Computed values

crystal & space group & case & functional & result & experiment \\
\hline
tetragonal diplatinum silicide(100) surface & - & 6.0 Å film & PET-OMat-S (machine-learned potential) & surface energy γ 1.45 J m-2 & - \\
Ta2NbC3 & P-3m1 & N substituting for C (next to 3 Nb and 3 Ta), 1 in 12 & SevenNet-l3i5 (machine-learned potential) & substitution energy -0.77 eV & - \\
Cd$_3$MgO$_4$ & Pm-3m, no. 221 & - & PBE+D3(BJ) & volume 12.6 Å³ per atom & - \\
gamma-CuTi-type AgTi & - & - & PET-OMat-S (machine-learned potential) & volume 17.5 Å³ per atom & AgTi (P4/mmm): volume 17.17 Å³/atom (diffraction) \\